First-principles data

* BaCa3S4 in P4/mmm, on the lattice of BaSr3S4: DFT (LDA) computed band gap Eg 2.08 eV
* Br3 Ge1 H4 N1 in R3, #146, lattice parameters set to H4GeNCl3 values: HSE06+D3 (remark: doubtful: two programs disagree under rev-vdW-DF2) computed band gap Eg 2.15 eV
* epsilon-NbN, pressure: 1.5 GPa, input structure: P63/mmc: rSCAN computed band gap Eg 0.00 eV [expt.: NbN (δ, cubic, Fm-3m) at ambient pressure: band gap = 0 eV (a metal, no gap)]
* Ba1 S4 Se2 Ta2 in Cm, #8, at 2 GPa: GW (G₀W₀@PBEsol) computed band gap Eg 1.84 eV
* MgCd2Y3Au2Ag in Amm2, Amm2 order with 33% unlike pairs: HISS computed band gap Eg 0.00 eV
* NbS3-I in P-1, +1.6% biaxial strain in the (001) plane, other dimensions held: SCAN+rVV10 computed band gap Eg 0.61 eV [expt.: unstrained NbS3 (P-1): band gap = 1.0 eV (photoconduction edge)]
* Br8 C8 O2 Te2 in P-1, #2: N12-SX computed band gap Eg 1.52 eV
* Al1 K1 O2 in Pbca, #61, biaxial ε∥ = +0.8%, (001) plane: DD-r2SCANH computed band gap Eg 8.14 eV
* Hf3VSe8 in R-3m: MN15-L computed band gap Eg 0.00 eV
* Au2 Nb1 in P6/mmm, #191, biaxial ε∥ = +1%, (0001) plane: DFT-PBEsol computed band gap Eg 0.00 eV
* Ag2 S1 Se3 Si1 Zn1 in Cm, #8: DFT-r2SCAN computed band gap Eg 1.29 eV
* CrPdP in P-62m, spins 120° order: DFT-PBEsol computed band gap Eg 0.00 eV
* KInAs in C2/m, on the lattice of RbInAs: DFT-HSE06 computed band gap Eg 0.75 eV
* Ba1 Cu2 O8 Sr1 in P1, #1: evGW0@PBEsol computed band gap Eg 2.00 eV
* Hf1 O8 W2 in P-3m1, #164: HSE06+D3(BJ) computed band gap Eg 5.11 eV
* Ag7 Al1 in Fm-3m, #225: DFT (LDA) computed band gap Eg 0.00 eV